Computed values

Formula	Symmetry	Functional	Result	lab value
Li2CuRh3S6	R-3	HSE06	mass per unit volume 5.202 g/cm^3; average nearest-neighbor distance 2.435 angstrom; length of lattice vector a 6.129 angstrom; c 17.03 angstrom; avg. distance from Li to its 8 NNs 2.664 angstrom; avg. distance from Cu to its 8 NNs 2.658 angstrom	-
CaAu2Si2	I4/mmm	r2SCAN	mass per unit volume 8.637 g/cm^3; average nearest-neighbor distance 2.601 angstrom; length of lattice vector a 4.332 angstrom; c 10.05 angstrom; average distance from the Ca site to its 16 nearest neighbors 3.295 angstrom	a = 4.32, c = 10.02 Å (diffraction)
TiCu2Sn	P4/mmm	r2SCAN	mass per unit volume 7.963 g/cm^3; average nearest-neighbor distance 2.787 angstrom; length of lattice vector a 3.942 angstrom; c 3.940 angstrom; average distance from the Sn site to its 12 nearest neighbors 2.787 angstrom	-
WZr3Si3Ge	Pm	PBEsol	mass per unit volume 7.694 g/cm^3; average nearest-neighbor distance 2.558 angstrom; length of lattice vector a 5.178 angstrom; unit-cell parameter b 3.749 angstrom; c 7.298 angstrom; angle β between the conventional lattice vectors a and c 110.6 degrees	-
HfSSe	P21/m	r2SCAN+rVV10	mass per unit volume 6.686 g/cm^3; average nearest-neighbor distance 2.578 angstrom; length of lattice vector a 6.099 angstrom; unit-cell parameter b 3.691 angstrom; c 6.388 angstrom; angle β between the conventional lattice vectors a and c 90.73 degrees	-
ordered MgSn0.5Ge0.5O3	C2/m	r2SCAN	mass per unit volume 5.585 g/cm^3; average nearest-neighbor distance 1.978 angstrom; length of lattice vector a 9.563 angstrom; unit-cell parameter b 2.907 angstrom; c 7.204 angstrom; angle β between the conventional lattice vectors a and c 94.08 degrees	-
SrAg2Al	R3m	r2SCAN	mass per unit volume 5.405 g/cm^3; average nearest-neighbor distance 2.827 angstrom; length of lattice vector a 4.580 angstrom; c 16.76 angstrom; average distance from the Al site to its 10 nearest neighbors 3.015 angstrom	-
Li2AuAs	Cmcm	r2SCAN	mass per unit volume 6.732 g/cm^3; average nearest-neighbor distance 2.574 angstrom; length of lattice vector a 7.739 angstrom; unit-cell parameter b 6.507 angstrom; average distance from the Li site to its 15 nearest neighbors 3.107 angstrom	-